Calculations on HoPt3 [Pm-3m] with rVV10 yield a mean atomic volume of 17.9 Å³ per atom. Experiment gives HoPt3 (Pm-3m) a volume of 16.78 Å³/atom (diffraction). With r²SCAN, we obtain for Cs2Sb [Pnma, No. 62] a mean atomic volume of 49.9 Å³ per atom. As measured, it has a volume of 46.27 Å³/atom (diffraction). Calculations on CsCl-type TlI [Pm-3m] with MS2 yield a mean atomic volume of 36.9 Å³ per atom. Measurements on it find a volume of 36.99 Å³/atom (diffraction). Calculations on hexagonal hafnium diboride with PBE+D3 yield a mean atomic volume of 9.7 Å³ per atom. Experiment gives it a volume of 9.90 Å³/atom (diffraction). With MS2, we obtain for molybdenum(III) sulfide [P21/m, No. 11] a mean atomic volume of 16.5 Å³ per atom. In experiments on it, the volume is 16.48 Å³/atom (diffraction). With HSEsol, we obtain for alpha-dirhodium trioxide a mean atomic volume of 10.2 Å³ per atom. Calculations on ScSI [Pmmn, No. 59] with rVV10 (remark: it relaxed far from the starting structure) yield a mean atomic volume of 29.7 Å³ per atom. Calculations on perovskite potassium zinc trifluoride [Pm-3m, No. 221] with revTPSS yield a mean atomic volume of 13.6 Å³ per atom. In the lab, it shows a volume of 13.29 Å³/atom (diffraction). Calculations on rock salt zirconium(IV) carbide with r²SCAN0 yield a mean atomic volume of 13.0 Å³ per atom. Measurements on ZrC (Fm-3m) find a volume of 12.98 Å³/atom (298 K, diffraction). With r²SCAN+U, we obtain for CaMn2O4 marokite a mean atomic volume of 10.9 Å³ per atom. Measurements on it find a volume of 10.82 Å³/atom (20 K, diffraction). With r²SCANh, we obtain for B11 TiAu [P4/nmm] a mean atomic volume of 16.7 Å³ per atom. Experimentally, TiAu (Pm-3m) has a volume of 17.23 Å³/atom (diffraction). Calculations on orthorhombic diruthenium trisilicide with LAK yield a mean atomic volume of 13.9 Å³ per atom. Experimentally, it has a volume of 13.45 Å³/atom (diffraction). With revPBE, we obtain for lanthanum copper oxyselenide [P4/nmm, No. 129] a mean atomic volume of 18.9 Å³ per atom. Measurements on it find a volume of 18.19 Å³/atom (diffraction). With AM05, we obtain for CsNO3 [P31] a mean atomic volume of 18.7 Å³ per atom. In the lab, it shows a volume of 17.70 Å³/atom (diffraction). With HSE06, we obtain for magnesium dibromide [P-3m1, No. 164] a mean atomic volume of 30.9 Å³ per atom. Calculations on indium sesquitelluride [Imm2, No. 44] with GGA-PBEsol yield a mean atomic volume of 35.0 Å³ per atom. In experiments on In2Te3 (F-43m), the volume is 35.18 Å³/atom (diffraction). Calculations on D88 Zr5Si3 with MS2 yield a mean atomic volume of 19.1 Å³ per atom. Experimentally, it has a volume of 18.71 Å³/atom (diffraction). Calculations on chalcopyrite copper aluminium disulphide [I-42d, No. 122] with r²SCAN, at 300 K with vibrations yield a mean atomic volume of 18.6 Å³ per atom. In the lab, it shows a volume of 18.38 Å³/atom (diffraction). Calculations on zinc blende gallium monoarsenide [F-43m, No. 216] with HSE06+D3 yield a mean atomic volume of 22.1 Å³ per atom. When it is measured, the volume is 22.59 Å³/atom (diffraction). With r²SCAN+rVV10, we obtain for BaFeSi4O10 [P4/ncc, No. 130] a mean atomic volume of 14.2 Å³ per atom. When it is measured, the volume is 14.19 Å³/atom (diffraction). With r²SCAN0, we obtain for calcium dicarbide [I4/mmm, No. 139] a mean atomic volume of 15.9 Å³ per atom. Experiment gives CaC2 (P-1) a volume of 16.32 Å³/atom (diffraction). With HSEsol, we obtain for α-zinc molybdenum oxide a mean atomic volume of 14.2 Å³ per atom. As measured, it has a volume of 14.27 Å³/atom (diffraction). With optB88-vdW, we obtain for Ba3Ho2P4S16 [Pbcn, No. 60] a mean atomic volume of 24.8 Å³ per atom. Experiment gives Ba3Ho2P4S16 (Pbcn) a volume of 24.58 Å³/atom (293 K, diffraction). With BEEF-vdW, we obtain for barium manganese trioxide [P63mc, No. 186] a mean atomic volume of 14.1 Å³ per atom. Experimentally, BaMnO3 (P63/mmc) has a volume of 13.54 Å³/atom (diffraction). Calculations on rock-salt BaS [Fm-3m] with LDA yield a mean atomic volume of 30.9 Å³ per atom. When it is measured, the volume is 32.58 Å³/atom (diffraction). With revPBE, we obtain for lakargiite (calcium zirconium trioxide) a mean atomic volume of 13.4 Å³ per atom. In experiments on it, the volume is 12.87 Å³/atom (diffraction). Calculations on AlB2-type ZrB2 [P6/mmm] with PBE+D3 yield a mean atomic volume of 10.0 Å³ per atom. In experiments on it, the volume is 10.18 Å³/atom (diffraction). Calculations on CsCl-type ZrRu with PBE0 yield a mean atomic volume of 17.2 Å³ per atom. In the lab, ZrRu (Pm-3m) shows a volume of 17.21 Å³/atom (diffraction). Calculations on graphite (C) [P63/mmc] with revTPSS (remark: it relaxed far from the starting structure) yield a mean atomic volume of 39.6 Å³ per atom. In the lab, C (P63/mmc) shows a volume of 8.82 Å³/atom (diffraction). With AM05, we obtain for Li2Pd3B [P4332] a mean atomic volume of 12.7 Å³ per atom. In experiments on it, the volume is 12.83 Å³/atom (diffraction). With HSE06, we obtain for hcp technetium a mean atomic volume of 13.9 Å³ per atom. As measured, Tc (P63/mmc) has a volume of 14.30 Å³/atom (diffraction). Calculations on lithium metagallate [Pna21, No. 33] with MS2 yield a mean atomic volume of 10.7 Å³ per atom. In experiments on LiGaO2 (Pna21), the volume is 10.75 Å³/atom (diffraction).